{"formula": "Ru5Al2In", "sg": "Cmmm, #65", "xc": "MGGAC", "net spin moment [Bohr magnetons per atom]": 0.28}
{"formula": "Y8S3", "sg": "R-3m", "xc": "PBEsol", "formation enthalpy [eV per atom]": -1.13}
{"formula": "InLaS2", "sg": "R-3m, #166", "xc": "r2SCAN", "calculated Eg [eV]": 0.00}
{"formula": "TiFe2Zn", "sg": "P4/mmm", "xc": "HSE06", "remark": "doubtful", "calculated Eg [eV]": 0.00}
{"formula": "KTlI2", "sg": "R-3m, #166", "case": "at 4 GPa", "xc": "N12", "cell volume per atom [Å³ per atom]": 36.5}
{"formula": "BaRh3Cu2", "sg": "P6/mmm, #191", "xc": "PBEsol", "cell volume per atom [Å³ per atom]": 16.8}
{"formula": "InAlS3", "sg": "R3c, #161", "xc": "HSE06@PBE", "calculated direct gap Eg,dir [eV]": 2.764}
{"formula": "C23H11F5Te2S2", "sg": "P-1, #2", "xc": "r2SCAN+D3(BJ)", "cell volume per atom [Å³ per atom]": 12.3}
{"formula": "L10 PtFe", "sg": "P4/mmm, #123", "case": "-0.8% biaxial strain in the (001) plane", "measured": "unstrained PtFe (P4/mmm): volume = 13.70 Å³/atom (diffraction)", "xc": "PBEsol", "remark": "not the ground state", "cell volume per atom [Å³ per atom]": 13.2}
{"formula": "HfZrV6Ge4", "sg": "Amm2", "xc": "optB86b-vdW", "average DOS within approximately ±0.4 eV of the Fermi level [states/eV per atom]": 0.590}
{"formula": "carbon diselenide", "sg": "P42/mnm, #136", "xc": "r2SCAN+D3(BJ)", "remark": "doubtful", "direction-averaged hole mass mh (harmonic mean) [m₀]": 1.184}
{"formula": "C8H6Te2", "sg": "P21/c, #14", "case": "at 0.5 GPa", "xc": "r2SCAN+D3(BJ)", "remark": "doubtful", "me* [m₀]": 1.79}